Computed values

DFT (PBEsol) run on GeSi2N4 in #11 finished: calculated widest band gap in the vicinity of the Fermi level = 3.643 eV, calculated HOMO-LUMO energy gap ΔE_HL = 3.643 eV
DFT (PBE) run on Li3CsS2 in #164, phosphorus on the sulfur site, on 1 of 12 sublattice sites finished: calculated widest band gap in the vicinity of the Fermi level = 1.807 eV, calculated HOMO-LUMO energy gap ΔE_HL = 0.000 eV
DFT (r2SCAN) run on Al2GaN3 in #36, neutral missing nitrogen atom (site 2 of 3), 48-atom supercell finished: calculated widest band gap in the vicinity of the Fermi level = 2.484 eV, calculated HOMO-LUMO energy gap ΔE_HL = 0.790 eV [expt.: Al2GaN3 (alloy, P63mc): band gap 4.87 eV (film, optical transmittance and reflectance)]
DFT (PBE) run on Zn5CdO6 in #156, neutral missing zinc atom (site 3 of 5), 36-atom supercell (remark: doubtful: the moment doesn't fit the electron count, so bands are partly filled on this k-mesh) finished: calculated widest band gap in the vicinity of the Fermi level = 0.250 eV, calculated HOMO-LUMO energy gap ΔE_HL = 0.000 eV
GFN1-xTB (tight binding) run on Ge6Si in #2, bismuth on the germanium site (site 1 of 6), on 1 of 24 sublattice sites finished: calculated widest band gap in the vicinity of the Fermi level = 0.211 eV, calculated HOMO-LUMO energy gap ΔE_HL = 0.000 eV
HSE06@PBE run on orthorhombic silicon disulfide finished: calculated widest band gap in the vicinity of the Fermi level = 3.853 eV, calculated HOMO-LUMO energy gap ΔE_HL = 3.853 eV
PBEsol+D3(BJ) run on Ga4Se3S in #156, neutral missing selenium atom (site 2 of 3), -2.4% biaxial strain in the (0001) plane, 32-atom supercell finished: calculated widest band gap in the vicinity of the Fermi level = 0.527 eV, calculated HOMO-LUMO energy gap ΔE_HL = 0.527 eV
DFT-LDA run on rutile hafnium oxide in #136, neutral missing oxygen atom, 24-atom supercell finished: calculated widest band gap in the vicinity of the Fermi level = 2.589 eV, calculated HOMO-LUMO energy gap ΔE_HL = 0.882 eV [expt.: undoped HfO2 (phase not stated): band gap 5.68 eV (approximate value)]
PBE+D3(BJ) run on SnMgO2 in #8, fluorine on the oxygen site (site 5 of 6), on 1 of 16 sublattice sites finished: calculated widest band gap in the vicinity of the Fermi level = 1.210 eV, calculated HOMO-LUMO energy gap ΔE_HL = 0.177 eV
DFT (PBE) run on copper indium oxide in #194, at a (0001) biaxial strain of -3.6% finished: calculated widest band gap in the vicinity of the Fermi level = 0.382 eV, calculated HOMO-LUMO energy gap ΔE_HL = 0.382 eV
HSE06@PBE run on PbGe2SiO8 in C2 (remark: doubtful) finished: calculated widest band gap in the vicinity of the Fermi level = 3.259 eV
DFT (PBE) run on 2H delafossite copper gallium oxide, neutral lithium interstitial defect, 32-atom supercell finished: calculated widest band gap in the vicinity of the Fermi level = 0.740 eV, calculated HOMO-LUMO energy gap ΔE_HL = 0.000 eV [expt.: undoped CuGaO2 (phase not stated): optical gap 3.6 eV (direct absorption edge, at F and L points)]
PBEsol+D3(BJ) run on Al2PAs in #160, neutral antisite phosphorus on the arsenic sublattice, 64-atom supercell finished: calculated widest band gap in the vicinity of the Fermi level = 1.211 eV, calculated HOMO-LUMO energy gap ΔE_HL = 1.211 eV
DFT (PBEsol) run on CuPt-ordered GaInP2 in #160, neutral missing phosphorus atom (next to 1 Ga and 3 In), 28-atom supercell finished: calculated widest band gap in the vicinity of the Fermi level = 1.226 eV, calculated HOMO-LUMO energy gap ΔE_HL = 0.000 eV [expt.: undoped Ga0.5In0.5P (CuPt-ordered, R3m): band gap 1.85 eV (298 K, ordered alloy, smallest gap observed)]
revPBE run on W4Se7Te in #6 finished: calculated widest band gap in the vicinity of the Fermi level = 0.951 eV, calculated HOMO-LUMO energy gap ΔE_HL = 0.951 eV
HSE06@PBE run on Bi2Sb2SeTe2S3, isolated sheet finished: calculated widest band gap in the vicinity of the Fermi level = 0.782 eV, calculated HOMO-LUMO energy gap ΔE_HL = 0.782 eV
DFT (PBEsol) run on SnSi5C6 in #146, bismuth on the tin site, on 1 of 4 sublattice sites (remark: doubtful: the moment doesn't fit the electron count, so bands are partly filled on this k-mesh) finished: calculated widest band gap in the vicinity of the Fermi level = 1.424 eV, calculated HOMO-LUMO energy gap ΔE_HL = 0.000 eV
DFT (r2SCAN) run on HInO2 in #31, neutral native hydrogen interstitial, 32-atom supercell finished: calculated widest band gap in the vicinity of the Fermi level = 2.443 eV, calculated HOMO-LUMO energy gap ΔE_HL = 0.000 eV [expt.: HInO2 (Pmn21): optical gap 3.7 eV (at an unstated temperature, by diffuse reflectance, on a powder)]
HSE06@PBE run on Cd5S3Se2 in Cm, neutral S interstitial, 30-atom cell finished: calculated widest band gap in the vicinity of the Fermi level = 1.324 eV, calculated HOMO-LUMO energy gap ΔE_HL = 1.324 eV
DFT-LDA run on Al2AsSb in R3m, Cd substituting for Al (next to 3 As and 1 Sb), 1 in 14 finished: calculated widest band gap in the vicinity of the Fermi level = 0.632 eV, calculated HOMO-LUMO energy gap ΔE_HL = 0.000 eV
vdW-DF2 run on ScSb3Se2Te4 in #8, neutral antisite antimony on the tellurium sublattice (site 4 of 4), 30-atom supercell finished: calculated widest band gap in the vicinity of the Fermi level = 0.509 eV, calculated HOMO-LUMO energy gap ΔE_HL = 0.000 eV
DFT (PBEsol) run on AlGaY3N5 in #8, neutral missing yttrium atom (site 1 of 3), 30-atom supercell (remark: doubtful: the moment doesn't fit the electron count, so bands are partly filled on this k-mesh) finished: calculated widest band gap in the vicinity of the Fermi level = 1.219 eV, calculated HOMO-LUMO energy gap ΔE_HL = 0.000 eV
DFT (PBE) run on Al3As2Sb in #156, selenium on the antimony site (site 1 of 2), doped with 16.7% selenium finished: calculated widest band gap in the vicinity of the Fermi level = 0.347 eV, calculated HOMO-LUMO energy gap ΔE_HL = 0.000 eV
DFT (PBE) run on GaCsS2-mC16 in #15, neutral missing sulfur atom, 32-atom supercell finished: calculated widest band gap in the vicinity of the Fermi level = 2.237 eV, calculated HOMO-LUMO energy gap ΔE_HL = 2.237 eV
r2SCANh run on ZnMgTe2 in #156, indium on the zinc site, 11.1% In-doped, under -0.8% (0001) epitaxial strain finished: calculated widest band gap in the vicinity of the Fermi level = 1.411 eV, calculated HOMO-LUMO energy gap ΔE_HL = 0.058 eV, total spin moment m_s of the cell = 1 Bohr magnetons, maximum site-projected spin moment = 0.226 Bohr magnetons
PBEsol+D3 run on MgBeZn2S4 in R3m, neutral Mg vacancy, 32-atom cell (remark: doubtful: the moment doesn't fit the electron count, so bands are partly filled on this k-mesh) finished: calculated widest band gap in the vicinity of the Fermi level = 2.752 eV, calculated HOMO-LUMO energy gap ΔE_HL = 0.000 eV
DFT-LDA run on selenium monosulfide in #3, neutral oxygen interstitial defect, 24-atom supercell finished: calculated widest band gap in the vicinity of the Fermi level = 0.790 eV, calculated HOMO-LUMO energy gap ΔE_HL = 0.790 eV
DFT-LDA run on GeBi2Sb2Te7 in P3m1, Zr substituting for Bi (site 2 of 2), 1 in 6 finished: calculated widest band gap in the vicinity of the Fermi level = 0.329 eV, calculated HOMO-LUMO energy gap ΔE_HL = 0.000 eV
HSE06@PBE run on Ge3Si3N8 in #146, carbon on the nitrogen site (next to 3 Si), on 1 of 16 sublattice sites (remark: doubtful) finished: calculated widest band gap in the vicinity of the Fermi level = 2.220 eV
HSE06@PBE run on InGaS2 in R3m, neutral Ga-on-In antisite, 28-atom cell finished: calculated widest band gap in the vicinity of the Fermi level = 1.756 eV, calculated HOMO-LUMO energy gap ΔE_HL = 1.756 eV
DFT (r2SCAN) run on gallium selenide, neutral antisite gallium on the selenium sublattice in a sheet, 36-atom supercell finished: calculated widest band gap in the vicinity of the Fermi level = 1.024 eV, calculated HOMO-LUMO energy gap ΔE_HL = 0.000 eV
HSE06@PBE run on Sn3Ge2SiN8 in #6 finished: calculated widest band gap in the vicinity of the Fermi level = 2.167 eV, calculated HOMO-LUMO energy gap ΔE_HL = 2.167 eV